Ho2CuGe4O12 (P-1): theory against experiment

Volume: measured: 13.06 Å³/atom (diffraction) | calculated: r2SCAN+U 13.08 Å³/atom; r²SCAN 13.07 Å³/atom; GGA-PBE 13.62 Å³/atom; r2SCAN+rVV10 12.94 Å³/atom